Calculated properties

We ran SOGGA on NiRhY4 (C2/c, #15) and found that its theoretical band gap is 0.00 eV.

When Zr-site Hf in Ru7Zr4Si6 (Im-3m, #229) (1 out of 8) is calculated with r2SCAN, the substitution energy E_sub is 0.08 eV.

We ran HSE06 on Rh5Ir4 (I4/mmm, #139) (remark: doubtful: it includes the strain energy of another functional's geometry) and found that its ΔH_f is -0.02 eV atom⁻¹.

When InAlFe3Si3 (P-1, #2) is calculated with HSE06, the ΔH_f is 0.13 eV atom⁻¹.

When a neutral vacancy on the Na sublattice in sodium iodate (Pnma, #62) (40-atom supercell) is calculated with PBEsol, the net spin magnetisation per cell is 1 Bohr magnetons and the maximum atom-resolved spin moment is 0.405 Bohr magnetons.

Measurements on Ni (Fm-3m) find a mean surface energy of 2.28 J/m². We ran PET-OMat-S (machine-learned potential) on the (111) surface of Ni (Fm-3m) (18.0 Å film) and found that its surface energy is 2.04 J/m².

We ran HSEsol on a 2D sheet of Si2Se (Cmcm, #63) (3 monolayers) and found that its theoretical band gap is 0.49 eV.

We ran HSE06 on the (11-20) surface of BaMgCu2 (R-3m) (9.0 Å film) and found that its electron work function is 2.85 eV.

We ran r2SCAN on Pb substituting for Ag in Ag (Fm-3m) (1 in 27) (remark: doubtful) and found that its electronic density of states near the Fermi level (within about 0.4 eV) is 0.268 states/eV per atom.

When Pb-site Sb in HPb2PF10 (P-1, #2) (1 out of 4) is calculated with r2SCAN+rVV10, the net spin magnetisation per cell is 1 Bohr magnetons.

When Ag substituting for Ti in MoSi2-type Ti2Pd (I4/mmm) (1 in 18) is calculated with HSE06, the electronic density of states near the Fermi level (within about 0.4 eV) is 0.595 states/eV per atom.

We ran vdW-DF3-opt1 on the (10-10) surface of Rh2Au3Zn4 (P-3m1) (7.4 Å film) (remark: doubtful: it includes the strain energy of another functional's geometry) and found that its surface energy is 1.66 J/m².

We ran PBEsol on the (100) surface of TiMoCu (P4/nmm) (6.2 Å film) and found that its electronic density of states near the Fermi level (within about 0.2 eV) is 1.206 states/eV per atom.

When Nb3TaHf2C6 (P-3m1, #164) is calculated with r2SCAN+SOC, the electronic density of states near the Fermi level (within about 0.4 eV) is 0.309 states/eV per atom.

We ran HSE06 on SrMgH4 (Cmc21) and found that its theoretical largest E_g near the Fermi energy is 3.713 eV and its theoretical HOMO-LUMO gap is 3.713 eV.

When the (101) surface of Au4Pd2Ca (I4/mmm, #139) (slab thickness = 8.4 Å) is calculated with r2SCAN, the surface energy is 1.18 J/m².

When SrPdAuAsBi (P4/nmm, #129) is calculated with HSEsol, the theoretical band gap is 0.00 eV.

We ran LDA on Cd-site In (next to 1 S and 3 Se) in Cd5MgS2Se4 (R3, #146) (1 out of 10) (remark: doubtful: the moment doesn't fit the electron count, so bands are partly filled on this k-mesh) and found that its net spin magnetisation per cell is 0.670 Bohr magnetons and its maximum atom-resolved spin moment is 0.121 Bohr magnetons.

We ran HSE06 on the (110) surface of GaCo2Ge (Fm-3m, #225) (slab thickness = 4.0 Å) (remark: doubtful: it includes the strain energy of another functional's geometry) and found that its surface energy is 0.79 J/m².

When the (010) surface of In2B2As3Sb (Cm, #8) (slab thickness = 9.3 Å) is calculated with r2SCAN+SOC, the electron affinity is 4.32 eV.

When the (010) surface of LiNaTe (Pnma, #62) (slab thickness = 6.8 Å) is calculated with GAM, the theoretical min. direct gap is 1.748 eV.

In the lab, undoped Zn2KBO3Br2 (R32) shows an optical gap of 5.93 eV (UV absorption). We ran HSE06 on O-site S in Zn2KBO3Br2 (R32, #155) (1 out of 12) and found that its theoretical largest E_g near the Fermi energy is 4.773 eV and its theoretical HOMO-LUMO gap is 4.773 eV.

When P-site As (8-fold site) in K2P3 (Fmmm, #69) (x_As = 16.7%) is calculated with HSE06, the theoretical largest E_g near the Fermi energy is 1.242 eV and the theoretical HOMO-LUMO gap is 1.242 eV.

We ran PBEsol on ZnCu4Ca2Ge3 (P-4m2, #115) and found that its a-axis length is 4.096 Å and its c-axis lattice parameter is 9.993 Å.

When Ta2NiRh3 (C2) is calculated with PBEsol, the avg. distance from Rh to its 12 NNs is 2.735 Å and the avg. distance from Ni to its 12 NNs is 2.729 Å.

We ran r2SCAN+rVV10 on the (110) surface of FeNaFr2Cl6 (Fm-3m, #225) (slab thickness = 11.0 Å) (remark: doubtful: it includes the strain energy of another functional's geometry) and found that its surface energy is 0.32 J/m².

We ran PET-OMat-S (machine-learned potential) on the (10-10) surface of Bi4Pt3Te2 (P31m, #157) (slab thickness = 6.1 Å) and found that its surface energy is 0.47 J/m².

When the (110) surface of RhCu5 (P4/mmm) (5.5 Å film) is calculated with HSE06, the electron work function is 4.51 eV.

When the (110) surface of CuPt5 (C2/m, #12) (slab thickness = 5.3 Å) is calculated with MEAM (force field), the surface energy is 2.03 J/m².

We ran r2SCAN on Ir-site Co in NiIrSr (Imma, #74) (1 out of 12) and found that its electronic density of states near the Fermi level (within about 0.4 eV) is 0.691 states/eV per atom, its spin polarization near the Fermi level is -23.70 %, its net spin magnetisation per cell is 5.618 Bohr magnetons and its maximum atom-resolved spin moment is 1.890 Bohr magnetons.

Measurements on CuCNS (β, R3m) find an optical gap of 3.6 eV (p-type, absorption edge at 345 nm, diffuse reflectance). We ran GW (G₀W₀@PBE) on Nb substituting for Cu in β-CuCNS (R3m) (1 in 8) and found that its theoretical largest E_g near the Fermi energy is 1.355 eV and its theoretical HOMO-LUMO gap is 1.209 eV.

Experimentally, SbPS4 (P-1) has a volume of 25.58 Å³/atom (293 K, diffraction). When antimony thiophosphate (C222_1, #20) is calculated with SevenNet-l3i5+D3(BJ) (machine-learned potential), the volume is 24.5 Å3/atom.